Calculated properties

Crystal  Space group  System  Theory  Result  measured
orthorhombic Pt2Zr  Immm  -  SevenNet-0 (machine-learned potential)  K0 168 GPa  -
Ga4TeSe3  P63mc  +1.5% uniaxial strain along [1-100], other dimensions held  DFT-LDA  calculated smallest direct gap 0.261 eV  -
C7H6N2  P21  at 0.5 GPa  rVV10  V/N 9.0 A^3/atom  C7H6N2 (P21) at ambient pressure: volume 9.55 Å³/atom (110 K, diffraction)
monoclinic ZnBeCu4Ge2Se6Te2  Pm  ε_biax = +1.6% in the (001) plane, all other strains zero  BEEF-vdW  total energy per atom referenced to zero strain 4.340 meV/atom; mean in-plane stress (negative in compression) 1.830 GPa  -
Yb2H3Br  P-3m1  -  r2SCAN meta-GGA  θD from elastic constants 289.4 K  -
rhombohedral Zn3PbTe4  R3m  -  DFT (PBEsol)  V/N 31.6 A^3/atom  -
cubic Al4CoMgO8  F-43m  -  r2SCAN meta-GGA  me* 3.49 m_e  -
cubic ReRb2Cl6  Fm-3m  same cell size and shape as K2ReCl6  r2SCAN meta-GGA  net magnetic moment μ 0.33 Bohr magnetons per atom  -
tetragonal ordered Cs1.5Rb0.5O  P-4m2  -  HSE06 hybrid DFT  mass density 4.792 g/cm³; ⟨dNN⟩ 3.068 Å; a-axis length 5.020 Å; lattice constant c 7.100 Å; ⟨d⟩ from the O site to its 8 NNs 3.074 Å  -
tetragonal CuBaTe2  P4/nmm  -  DFT (PBEsol)  N(E) within ~0.2 eV of EF 0.215 states/eV per atom; VRH shear modulus G 16.43 GPa; Young's modulus (Voigt–Reuss–Hill average) 43.47 GPa; elastic stiffness c11 64.03 GPa; elastic stiffness c12 46.74 GPa; elastic stiffness c13 20.34 GPa  -
akimotoite (magnesium metasilicate)  R-3  -  mBJ  median of the energy distribution of optical transitions 15.81 eV  -
triclinic C7H16F3NO3S  P-1  -  DD-RSH-CAM  calculated band gap Eg 11.38 eV  -